Calculated properties

| formula | symmetry | case | method | remark | highest phonon wavenumber at q = 0 (without LO–TO splitting) [cm^-1] | experiment |
|---|---|---|---|---|---|---|
| cubic GeAs2 | #205 | - | hybrid DFT (HSE06) | without LO-TO splitting | 263 | - |
| anatase (TiO2) | - | biaxial ε∥ = -1.6%, (001) plane | DFT (PBEsol) | without LO-TO splitting | 659 | unstrained TiO2 (anatase, I41/amd): highest zone-centre phonon 639 cm⁻¹ (powder, Raman) |
| orthorhombic Ba2Al6BiSb | #38 | - | DFT (r2SCAN) | without LO-TO splitting | 324 | - |
| tetragonal NaIn3P2Te2 | #115 | biaxial ε∥ = -2%, (001) plane | HISS | without LO-TO splitting | 340 | - |
| rhombohedral Ga5As2Sb3 | #160 | - | DFT (r2SCAN) | without LO-TO splitting | 258 | - |
| trigonal In4NAs3 | #156 | - | DFT (PBEsol) | without LO-TO splitting | 487 | - |
| orthorhombic Ca2RhAgGa | #44 | - | DFT (PBEsol) | without LO-TO splitting | 236 | - |
| hexagonal TiSiC2 | #186 | - | DFT (r2SCAN) | without LO-TO splitting | 815 | - |
| rhombohedral InGa4Sb5 | #160 | - | DFT (PBEsol) | without LO-TO splitting | 215 | - |
| rhombohedral TiCoGe2Si2 | #160 | - | SevenNet-l3i5 (machine-learned potential) | without LO-TO splitting | 365 | - |
| hexagonal Sc2Ge | #194 | - | DFT (r2SCAN) | without LO-TO splitting | 271 | - |
| tetragonal InGa2AsSb2 | #119 | - | DFT (r2SCAN) | without LO-TO splitting | 234 | - |
| monoclinic Ba2BiTaO6 | - | - | DFT (r2SCAN) | without LO-TO splitting | 774 | - |
| cubic MgZrRu4 | #216 | - | DFT (r2SCAN) | without LO-TO splitting | 311 | - |
| trigonal CsRbTeSe | #156 | - | PET-OMAD-S (machine-learned potential) | without LO-TO splitting | 198 | - |
| Sr2CdS3 | Immm | - | r²SCAN+D3(BJ) | without LO-TO splitting | 265 | - |
| tetragonal TaSiP | #129 | - | SG4 | without LO-TO splitting | 480 | - |
| orthorhombic LuCu4Ga | #65 | - | DFT (PBEsol) | without LO-TO splitting | 297 | - |
| α-cristobalite GeO2 | #92 | - | DFT (r2SCAN) | without LO-TO splitting | 948 | GeO2 (rutile-type, P42/mnm): highest zone-centre phonon 873 cm⁻¹ (300 K, micro-Raman spectroscopy) |
| rhombohedral Nb3VC2N2 | #166 | - | PET-OMat-S (machine-learned potential) | without LO-TO splitting | 617 | - |
| monoclinic Cd7S4TeSe2 | #8 | - | DFT (PBEsol) | without LO-TO splitting | 286 | - |
| chalcopyrite MgGeP2 | - | biaxial ε∥ = -1%, (100) plane | SevenNet-0 (machine-learned potential) | without LO-TO splitting | 336 | - |
| trigonal BaHfAs2O8 | #147 | - | SevenNet-0 (machine-learned potential) | without LO-TO splitting | 917 | - |
| ScZrAl | I4mm | - | DFT (r2SCAN) | without LO-TO splitting | 289 | - |